Computed values

Within DFT-r2SCAN, francium palladium oxide (FrPdO2) (Cmcm, No. 63) is found to have a volume of 25.3 Å³ per atom.

intermetallic ScRuPtSn (I-4m2, No. 119) was studied in DFT-HSE06, where its volume equals 16.6 Å³ per atom.

Within vdW-DF3-opt2, intermetallic BaCu (P63/mmc, No. 194) is found to have a volume of 33.7 Å³ per atom.

Within AFQMC, Al2MgSiO6 (R-3, No. 148) is found to have a cohesive energy of 6.092 eV/atom.

strontium calcium hafnium nitride (SrCaHf2N4) (P4mm, No. 99) was studied in DFT-r2SCAN, where its lowest optical phonon at the zone centre (negative if imaginary) equals -60.39 cm⁻¹, its mean electronic relative permittivity equals 6.003, its long-wavelength refractive index (mean over directions) equals 2.450 and its birefringence (extraordinary less ordinary index) equals 0.035.

Within DFT-r2SCAN, ordered InP0.2Sb0.8 (R3m, No. 160) (biaxially strained by -3% in the (0001) plane) is found to have a strain normal to the (0001) plane of 1.822 %.

TiPtTe4 (P-3m1) was studied in DFT-PBEsol, where its theoretical band gap equals 0.00 eV.

Nb3Pb (Cmcm) was studied in DFT-PBEsol, where its density of states within about 0.2 eV of the Fermi level equals 0.841 states/eV per atom.

tantalum arsenide (TaAs) (P-62m, No. 189) was studied in HSEsol, where its lowest optical phonon at the zone centre (negative if imaginary) equals 25.74 cm⁻¹.

cadmium telluride (CdTe) was studied in DFT-r2SCAN, where its mean lattice thermal conductivity at 300 K equals 6.490 W/(m K) and its mean lattice thermal conductivity at 300 K with a single isotope of each element equals 6.630 W/(m K). Experimentally, it has a thermal conductivity of 5.28 W/(m K) (295 K, photopyroelectric diffusivity and effusivity).

Within DFT-r2SCAN, Mg4IrCu (I422) (at 2.5 GPa) is found to have a volume of 17.4 Å³ per atom.

Within PBEsol+U+SOC, intermetallic LaIr2Ga2 (I4/mmm, No. 139) is found to have a density of states within about 0.2 eV of the Fermi level of 0.488 states/eV per atom.